At the DFT-LDA level, alpha-gallium nitride shows a volume of 11.2 Å^3/atom. Measurements on GaN (P63mc) find a volume of 11.52 Å³/atom (diffraction).
At the PBE+D3(BJ) level, hexagonal ZrSeTe (P-6m2) shows a bulk modulus K of 35 GPa.